DFT results

According to PBE, CaCuV4O12 in P-1 (+1.5% biaxial strain in the (001) plane, other dimensions held) has a maximum spin magnetic moment on a single atom of 0.593 Bohr magnetons, an E_strained − E_unstrained of 1.335 meV per atom and an avg. in-plane stress (+ = tension) of 1.332 GPa.

At the LDA+U level, orthorhombic FeNa2O3 in Cmc21, no. 36 ((001) in-plane biaxial strain of +0.5%) shows a maximum spin magnetic moment on a single atom of 3.205 Bohr magnetons, an E_strained − E_unstrained of 0.230 meV per atom and an avg. in-plane stress (+ = tension) of 0.561 GPa.

According to r2SCAN, orthorhombic CrMnCsF6 in Imma, no. 74 has a maximum spin magnetic moment on a single atom of 4.600 Bohr magnetons.

At the optB88-vdW level, triclinic MnCuO2 in P-1, no. 2 ((001) in-plane biaxial strain of +4.5%) shows a maximum spin magnetic moment on a single atom of 3.575 Bohr magnetons. As measured, unstrained MnCuO2 (triclinic low-temperature crednerite (C-1 setting), P-1) has an ordered moment of 3.03 μB (for Mn, 4 K, neutron powder diffraction).

According to PBE+U, triclinic Fe2V4O9F3 in P1, no. 1 has a maximum spin magnetic moment on a single atom of 4.300 Bohr magnetons.

At the r2SCAN level, orthorhombic RhMnLiO4 in Imma, no. 74 (uniaxially strained by +2% along [100], zero transverse strain) shows a maximum spin magnetic moment on a single atom of 2.931 Bohr magnetons.

According to LAK, monoclinic CuVBr2F in P2/m, no. 10 has a maximum spin magnetic moment on a single atom of 2.664 Bohr magnetons.

At the PBEsol level, tetragonal Ni3Cu3Mn2 in P4mm, no. 99 (lattice parameters set to Mn2Pt3Ni3 values) shows a maximum spin magnetic moment on a single atom of 3.553 Bohr magnetons.